formula  symmetry  system  theory  remark  result  experiment
ZnNi5  P6/mmm, hexagonal  -  LDA  -  near-Fermi-level density of states (DOS, window half-width ≈ 0.2 eV) 1.463 states/eV per atom; spin polarization near the Fermi level -1.12 %; highest spin moment of any atom 0.025 Bohr magnetons  -
Mg4S2I3Br  Cm, monoclinic  -  rVV10  without LO-TO splitting  highest-frequency Γ mode without LO–TO splitting 318 cm-1  -
MnCu2Ga  F-43m  -  MACE-MPA-0 (machine-learned potential)  -  wavenumber of the lowest-lying optical phonon at the Brillouin zone centre (negative if imaginary) 139.7 cm-1  -
SrCaLa2CoTe2O12  R3, rhombohedral  -  PBEsol  -  V/N 13 A^3/atom  -
CaZnCdSeO6  R3  -  MACE-MPA-0 (machine-learned potential)  -  polycrystalline shear modulus in the Voigt-Reuss-Hill approximation 56.73 GPa; Young's modulus (Voigt–Reuss–Hill average) 147.5 GPa; single-crystal elastic constant C11 212.1 GPa; single-crystal elastic constant C12 81.20 GPa; single-crystal elastic constant C13 88.93 GPa; single-crystal elastic constant C33 169.6 GPa  -
Ga3PAsSb  P3m1, trigonal  -  PBEsol  -  mass density 5.105 g/cm³; mean nearest-neighbour distance 2.438 Å; lattice parameter along the a axis 4.058 Å; unit-cell edge length c 9.964 Å; average Ga-site bond length (4 nearest neighbors) 2.490 Å  -
Cu2HgSiS2Se2  Fmm2  -  r2SCAN  -  direction-averaged hole mass m_h (harmonic mean) 0.385 m₀; polycrystalline shear modulus in the Voigt-Reuss-Hill approximation 26.96 GPa; Young's modulus (Voigt–Reuss–Hill average) 71.80 GPa; Poisson's ratio ν_H in the Hill approximation 0.332; polycrystalline longitudinal elastic wave velocity v_l 4.315 km s⁻¹  -
Sc5Ag4Zn  P4/mmm, tetragonal  -4.5% axial strain in the [110] direction  r2SCAN  doubtful  strain-induced change in total energy 11.69 meV atom⁻¹  -
hexagonal cesium nickel trifluoride  P63/mmc, hexagonal  spin-unpolarized  PBEsol+U  doubtful: it includes the strain energy of another functional's geometry  ΔE relative to the ferromagnetic (FM) start 2740 meV per Ni atom  -
AgSc2AlO5  P3m1, trigonal  -  r²SCAN+rVV10  -  formation enthalpy -2.8 eV atom⁻¹  -
MgVF6  Fm-3m  -  LDA+U  -  net magnetization 0.1 μB per atom  -
PtPdSi  F-43m, cubic  -  PBEsol  -  formation enthalpy -0.7 eV atom⁻¹  -
Zr3Pd5  P4/mmm  +0.75% uniaxial strain along [110]  PBEsol  -  calculated VBM–CBM gap 0.0 eV  -
PdAuCu3  C2/c, monoclinic  -  HSE06  doubtful: it includes the strain energy of another functional's geometry  formation enthalpy -0.2 eV atom⁻¹  -
YScTa2O8  I-4, tetragonal  using the YLuTa2O8 cell parameters  PBEsol  -  m_e* 2.87 m₀  -
BaAg2SnSe3Te  P1  -3% biaxial strain in the (001) plane  PBEsol  doubtful: the gap is so narrow that the bands may be crossed or inverted  calculated VBM–CBM gap 0.1 eV  -
Pb2ZnO2Cl2  C2/m, monoclinic  -  rev-vdW-DF2  -  calculated min. direct gap 2.616 eV  -
MnPt5Ga4  P4/mmm, tetragonal  -  HSE06  -  V/N 15 A^3/atom  -
LiNbTe2  P63/mmc, hexagonal  -  HSE06  -  m_e* 0.44 m₀  -
TiIrCoPt  F-43m, cubic  -  PBEsol+SOC  -  near-Fermi-level density of states (DOS, window half-width ≈ 0.2 eV) 1.442 states/eV per atom; highest spin moment of any atom 1.309 Bohr magnetons; largest orbital moment magnitude on any atom 0.061 Bohr magnetons  -
Nb12InAl3  Pmmm, orthorhombic  -1.5% axial strain in the [010] direction  r2SCAN  -  near-Fermi-level density of states (DOS, window half-width ≈ 0.4 eV) 1.148 states/eV per atom; strain-induced change in total energy 2.258 meV atom⁻¹; longitudinal stress in uniaxial tension (+) or compression (−) -2.356 GPa  -
BaAu2HfSe4  I222, orthorhombic  -  B1WC  -  calculated VBM–CBM gap 2.1 eV  -
NbMoSn2S8  C2/m, monoclinic  -  r2SCAN  -  calculated VBM–CBM gap 0.0 eV  -
AgHg2GaTe4  I-42m, tetragonal  (001) in-plane biaxial strain of -1.5%  r2SCAN  -  strain perpendicular to the (001) plane 1.998 %  -
Y3PdAg2  P4/mmm  -  MACE-MPA-0 (machine-learned potential)  -  polycrystalline shear modulus in the Voigt-Reuss-Hill approximation 29.72 GPa; Young's modulus (Voigt–Reuss–Hill average) 77.77 GPa; single-crystal elastic constant C11 104.5 GPa; single-crystal elastic constant C12 48.79 GPa; single-crystal elastic constant C13 49.38 GPa; single-crystal elastic constant C33 104.2 GPa  -
In6TaVO8  Pmm2, orthorhombic  (001) in-plane biaxial strain of +0.8%  HSE06  -  lattice parameter along the a axis 5.972 Å; b-axis length 7.942 Å; unit-cell edge length c 6.742 Å; mass density 5.446 g/cm³; mean nearest-neighbour distance 2.010 Å; min. Ta–1NN distance 1.841 Å  -
Ag5Ga3  C2/m, monoclinic  -  PET-OMat-S (machine-learned potential)  -  polycrystalline shear modulus in the Voigt-Reuss-Hill approximation 9.29 GPa; Young's modulus (Voigt–Reuss–Hill average) 26.70 GPa; Poisson's ratio ν_H in the Hill approximation 0.437; polycrystalline longitudinal elastic wave velocity v_l 3.086 km s⁻¹; polycrystalline transverse sound velocity 1.030 km s⁻¹; Debye temperature derived from elastic moduli 133.8 K  -
MgNi2O3  C2/c, monoclinic  -  rigid-ion Morse (force field)  not the ground state  V/N 9 A^3/atom  -
Li2NiBr5  Cm, monoclinic  +1.6% (010) biaxial strain, out-of-plane dimension fixed  r2SCAN  -  highest spin moment of any atom 0.748 Bohr magnetons  -
Pb5Se4Te  P-3m1, trigonal  -  PBEsol  -  V/N 36 A^3/atom  -
In4Ga2N3As3  P3m1, trigonal  -  r2SCAN  -  formation enthalpy 0.0 eV atom⁻¹  -
ramsdellite titania  -  (100) in-plane biaxial strain of +2%  SevenNet-0 (machine-learned potential)  -  V/N 12 A^3/atom  unstrained TiO2 (Pnma): volume = 11.43 Å³/atom (diffraction)